TaMoN₂(101̄0) [No. 164], 5.0 Å film by vdW-DF (remark: doubtful) → density of states within about 0.2 eV of the Fermi level 0.367 states/eV per atom
In2GaAlAs2P2 [P1], neutral Al vacancy (next to 4 P), 32-atom cell by PBE+D3(BJ) → calculated widest gap near the Fermi level 0.634 eV, calculated gap between filled and empty levels 0.000 eV
Sc₂Co [No. 140] by DFT-PBE → volume 18.6 Å³/atom [expt.: volume = 19.04 Å³/atom (diffraction)]
Ba₂MgB₆O₁₂ [No. 148], K_Ba, 1 in 4 by WC (remark: doubtful: it includes the strain energy of another functional's geometry) → substitution energy 5.25 eV